DFT results

With PBEsol, we obtain for Cs2KZrOH5 (I4mm) (-0.5% uniaxial deformation along [100]) an average volume per atom of 19.9 A^3/atom.

With HSE06, we obtain for ZnSbAs2 (Cm) (remark: doubtful) an avg. Fermi velocity vF of 8.720 10⁵ m/s.

Calculations on Rb2OsO2F4 (C2/m) with SevenNet-l3i5 (machine-learned potential) yield a lowest optical-branch frequency at the BZ center (negative for an imaginary mode) of 54.76 cm-1.

With SevenNet-l3i5 (machine-learned potential), we obtain for InBiS2 (C2/m) a Voigt–Reuss–Hill shear modulus of 12.48 GPa, a Young's modulus (Voigt–Reuss–Hill average) of 34.59 GPa, a Voigt-Reuss-Hill Poisson ratio ν_VRH of 0.386, a polycrystalline longitudinal sound velocity of 3.327 km s⁻¹, a S-wave velocity of the polycrystalline material of 1.435 km s⁻¹ and an elastic-constant Debye temperature TD of 161.7 K.

Calculations on the Ta-Pt-Cu compound TaPtCu4 (F-43m) with HISS yield a DOS near EF (about ±0.2 eV) of 0.358 states/eV per atom.

With r2SCAN, we obtain for the V-Pt compound V4Pt (R-3m) a lowest optical-branch frequency at the BZ center (negative for an imaginary mode) of 153.6 cm-1.

Calculations on Cs2Au2Zn2Te3Se (Cm) with PET-MAD-S 1.6 (machine-learned potential) yield a heat of formation of -0.76 eV/atom.

Calculations on the Ti-Pt-Ga compound TiPt2Ga (P6_3/mmc) with PBEsol yield a ρ(300 K) of 32.2 micro-ohm cm.

With AM05, we obtain for PdSiTe (F-43m) an average volume per atom of 20.7 A^3/atom.

With HSE06+BSE, we obtain for LaAlIn2O6 (lanthanum aluminum indium oxide) (R-3) a refractive index at 589 nm including excitonic effects of 2.051.

With rMS-RPBEl, we obtain for HfC2 (hafnium carbide) (P6/mmm) a DOS near EF (about ±0.2 eV) of 0.261 states/eV per atom and an avg. Fermi velocity vF of 9.238 10⁵ m/s.

Calculations on the Ta-Mo compound TaMo6 (R-3m) ((0001) in-plane biaxial strain of -2%) with HSE06 yield an average volume per atom of 15.4 A^3/atom.

With LDA, we obtain for Hf3ZrCN3 (Pm-3m) a DOS near EF (about ±0.2 eV) of 0.270 states/eV per atom, a Voigt–Reuss–Hill shear modulus of 191.7 GPa, a Young's modulus (Voigt–Reuss–Hill average) of 472.4 GPa, a stiffness matrix element C11 of 638.1 GPa, a stiffness matrix element C12 of 121.9 GPa and a stiffness matrix element C44 of 156.8 GPa.

With HSE06, we obtain for aluminum niobate (Cmmm) (+3% uniaxial deformation along [100]) an average volume per atom of 10.5 A^3/atom.

Calculations on the Fe-Pt-Pd compound Fe3Pt2Pd (P4/mmm) with r2SCAN yield an average volume per atom of 13.8 A^3/atom.

Calculations on PbHOBr (P6_3mc) with HSE06 yield a lowest optical-branch frequency at the BZ center (negative for an imaginary mode) of 26.99 cm-1.

Calculations on SrS2 (Immm) with PBEsol yield an average volume per atom of 25.6 A^3/atom.

With PBEsol, we obtain for AgAlSnS4 (silver aluminum tin sulfide) (I-4) an effective mass of electrons of 0.24 mₑ.

Calculations on the Fe-Ni-Ga compound Fe2NiGa (F-43m) with PBEsol yield a lowest optical-branch frequency at the BZ center (negative for an imaginary mode) of 214.2 cm-1.

Calculations on the Lu-Sc-Zn-In compound LuScZnIn (I4/mmm) with r2SCAN yield a unit-cell parameter a of 4.921 Å, a c lattice constant of 14.18 Å, a D_calc of 7.739 g/cm3, a mean nearest-neighbor separation of 2.983 Å, a distance from indium to the closest atom in its first coordination shell of 3.099 Å and a maximum distance from In to its first-shell neighbors of 3.546 Å.

Calculations on the Nb-Al compound NbAl4 (R-3m) with r2SCAN yield a ρ(300 K) of 14.5 micro-ohm cm.

With HISS, we obtain for Zr2N2O (C2/m) a calculated minimum direct band gap of 3.608 eV.

With BEEF-vdW, we obtain for CdMg3O4 (cadmium magnesium oxide) (Cmmm) an average volume per atom of 10.8 A^3/atom.

With r2SCAN, we obtain for the Ti-Au-Zn-Ga compound TiAuZnGa (Pmmm) an e-ph coupling constant of 0.309 and an electron mean free path λ (300 K) of 7.629 nm.

Calculations on the Hf-Sn compound Hf2Sn (Cmmm) ((100) in-plane biaxial strain of -1%) with r²SCAN-L yield a DOS near EF (about ±0.2 eV) of 0.657 states/eV per atom.

With HSE06, we obtain for Ti4AsInN2 (P-6m2) a calculated energy gap of 0.00 eV.

With optB88-vdW, we obtain for C2Cl4S2 (P2_1/c) (at p = 6 GPa) a lowest optical-branch frequency at the BZ center (negative for an imaginary mode) of 68.19 cm-1.

Calculations on MgZn4Se2Te3 (R3m) with TASK yield a hole effective mass (harmonic mean over directions) of 0.352 mₑ.

Calculations on aluminum antimonide (P6_3/mmc) with HSE06 (remark: without LO-TO splitting) yield a highest Γ-point phonon frequency of 296 cm-1. Measurements on AlSb (F-43m) find a highest zone-centre phonon of 319 cm⁻¹ (infrared reststrahlen reflectivity).

Calculations on In2Si2S3O3 (P1) with SevenNet-0 (machine-learned potential) (remark: without LO-TO splitting) yield a highest Γ-point phonon frequency of 746 cm-1.

Calculations on the Fe-Cu-In compound FeCu4In (F-43m) with r2SCAN (remark: not the ground state) yield a total magnetic moment per atom of 0.56 μ_B/atom.

With HSE06, we obtain for SrCuO6I (P312) a unit-cell parameter a of 5.104 Å, a c lattice constant of 5.410 Å, a D_calc of 5.090 g/cm3, a mean nearest-neighbor separation of 1.956 Å, a distance from strontium to the closest atom in its first coordination shell of 2.529 Å and a maximum distance from Sr to its first-shell neighbors of 2.529 Å.